Calculations on Mg<sub>2</sub>PtSn (P6<sub>3</sub>/mmc) with DFT-HSE06 yield a mean atomic volume of 19.4 Å3/atom. With DFT-PBEsol, we obtain for BeCuAgGeSe4 (I-4) a mean atomic volume of 21.2 Å3/atom. Calculations on GaAlSb<sub>2</sub> (Pmn2<sub>1</sub>) with DFT-PBEsol yield a mean atomic volume of 28.8 Å3/atom. With DFT-PBEsol, we obtain for RuPt (P4/nmm) a mean atomic volume of 14.2 Å3/atom. Calculations on Ru<sub>2</sub>Si (Fm-3m) (at 8 GPa) with optB88-vdW yield a mean atomic volume of 14.4 Å3/atom. With r2SCAN+D3(BJ), we obtain for TiGeSn₂S₄Se₄ (P1, #1) a mean atomic volume of 23.5 Å3/atom. Calculations on Mg3Y6Al2In (Immm) with DFT-r2SCAN yield a mean atomic volume of 25.5 Å3/atom. Calculations on Ba3Lu4O9 (R-3) with DFT-r2SCAN yield a mean atomic volume of 16.2 Å3/atom. Experimentally, Ba3Lu4O9 (R3) has a volume of 16.24 Å³/atom (diffraction). With DFT-HSE06, we obtain for Nb<sub>4</sub>AsP<sub>3</sub> (Cm) a mean atomic volume of 16.0 Å3/atom. With DFT-PBEsol, we obtain for GaAlAs2 (P3m1) (+0.5% biaxial strain in the (0001) plane) a mean atomic volume of 23.0 Å3/atom. Calculations on V10InGa (C2/m) (+2% biaxial strain in the (100) plane) with TM yield a mean atomic volume of 14.2 Å3/atom. Calculations on LuTa<sub>2</sub>Ru<sub>3</sub> (P4/mmm) with DFT-PBEsol yield a mean atomic volume of 16.2 Å3/atom. Calculations on K<sub>2</sub>AuBr<sub>2</sub>Cl<sub>2</sub> (Cmmm) (-1% biaxial strain in the (001) plane) with DFT-HSE06 yield a mean atomic volume of 32.4 Å3/atom. With vdW-DF2, we obtain for SrPdAuSi<sub>2</sub> (I-4m2) (+2.4% uniaxial strain along [110]) a mean atomic volume of 21.4 Å3/atom. Calculations on VGa (Cmcm) (-1.5% biaxial strain in the (001) plane) with DFT-r2SCAN yield a mean atomic volume of 13.7 Å3/atom. With r2SCAN+SOC, we obtain for YZrP2 (C2/m) a mean atomic volume of 20.4 Å3/atom.